[LDA] hexagonal SnWSe₄ (P6̄m2, hexagonal), -2.4% (0001) biaxial strain: volume = 21.6 A^3/atom
[PBEsol] rhombohedral Fe₃MoGe₄ (R3, rhombohedral): volume = 13.1 A^3/atom
[PBEsol] Ag3Cu3Sn2 (Pmm2), -1% biaxial strain in the (001) plane: volume = 16.0 A^3/atom
[PBE] cubic PbGaTa₆ (Pm3̄, cubic): volume = 18.5 A^3/atom
[PET-MAD-S 1.6+D3(BJ) (machine-learned potential)] Cd3ZnS3Se (Pm): volume = 24.2 A^3/atom
[PBEsol] Cd2Pb (P63/mmc), at 6 GPa: volume = 22.7 A^3/atom
[MACE-MPA-0+D3(BJ) (machine-learned potential)] In2Ga2AsSb3 (R3m): volume = 30.2 A^3/atom
[PBE] orthorhombic Au₆Ni₂Pr₃Ge₃ (Pnnm, orthorhombic): volume = 20.0 A^3/atom
[PBE] cubic AuPtNb₆ (Pm3̄, cubic), -1.6% (001) biaxial strain: volume = 17.2 A^3/atom
[PBEsol] orthorhombic Ni₂CoSi₆ (Immm, orthorhombic), -0.5% (001) biaxial strain: volume = 12.6 A^3/atom
[GFN1-xTB (tight binding)] monoclinic Ti₃NbO₈ (C2/m, monoclinic), -2% (001) biaxial strain: volume = 9.3 A^3/atom
[EAM (force field)] hexagonal TiNi (nitinol) (P6̄m2, hexagonal), 7.5 GPa: volume = 13.6 A^3/atom; vs lab value: TiNi (P21/m) at ambient pressure: volume = 13.73 Å³/atom (diffraction)
[PET-OMAD-S (machine-learned potential)] monoclinic Sn₄Ni₃ (C2/m, monoclinic), +1% (001) biaxial strain: volume = 17.6 A^3/atom; vs lab value: unstrained Sn4Ni3 (C2/m): volume = 17.86 Å³/atom (diffraction)
[PBEsol] tetragonal NbTaCN (P4/mmm, tetragonal), +2.4% (001) biaxial strain: volume = 11.2 A^3/atom
[Stillinger-Weber (force field)] Cd5S3Se2 (Cm), -3% biaxial strain in the (001) plane: volume = 24.9 A^3/atom
[GFN1-xTB (tight binding)] rhombohedral ordered In₀.₅Ga₀.₂₅Al₀.₂₅As (R3m, rhombohedral): volume = 24.6 A^3/atom
[WC] wurtzite Si₀.₅Ge₀.₅ (P6₃mc, hexagonal): volume = 21.6 A^3/atom
[revTPSS] Na3AsS4 (I-43m): volume = 21.9 A^3/atom
[PET-MAD-S 1.6+D3(BJ) (machine-learned potential)] Ba3Sn2TiO9 (P4/mmm): volume = 13.5 A^3/atom
[GFN1-xTB (tight binding)] monoclinic Mo₂WS₆ (Cm, monoclinic), +3% (001) biaxial strain: volume = 18.2 A^3/atom
[PET-MAD-S 1.6 (machine-learned potential)] monoclinic TiZr₂N₃ (C2/m, monoclinic): volume = 11.3 A^3/atom
[CHGNet 0.3.0 (machine-learned potential)] trigonal ordered Mg₀.₅Zn₀.₅O (P3m1, trigonal), -1% (101̄0) biaxial strain: volume = 9.8 A^3/atom
[RPBE] wurtzite GaSb (P63mc): volume = 31.5 A^3/atom
[PBE] orthorhombic RuFeP (Amm2, orthorhombic): volume = 12.5 A^3/atom
[BLYP] tetragonal Al₈Mn₄Zr (I4/mmm, tetragonal): volume = 14.8 A^3/atom
[PBEsol] orthorhombic Na₂GeO₃ (sodium germanate) (Cmc2₁, orthorhombic), +3% (001) biaxial strain: volume = 14.5 A^3/atom; vs lab value: unstrained Na2GeO3 (Cmc21): volume = 13.83 Å³/atom (diffraction)
[PBEsol] TlBi (Pm-3m): volume = 29.4 A^3/atom
[MACE-MPA-0 (machine-learned potential)] orthorhombic Sn₂AlCuO₆ (Pmm2, orthorhombic): volume = 12.0 A^3/atom
[PET-OMat-S (machine-learned potential)] tetragonal ordered InP₀.₅As₀.₅ (P4̄m2, tetragonal), +2% (100) biaxial strain: volume = 28.8 A^3/atom
[PBEsol] HfVO4 (P-421m), +1% biaxial strain in the (001) plane: volume = 11.3 A^3/atom
[rev-vdW-DF2] orthorhombic CuGaO₂ (copper gallium oxide) (Cmc2₁, orthorhombic), +1.5% (010) biaxial strain: volume = 11.9 A^3/atom; vs lab value: unstrained CuGaO2 (R-3m): volume = 11.32 Å³/atom (diffraction)
[PBEsol] orthorhombic Al₂GaB₂As₅ (Imm2, orthorhombic), -2% uniaxial strain parallel to [100]: volume = 18.5 A^3/atom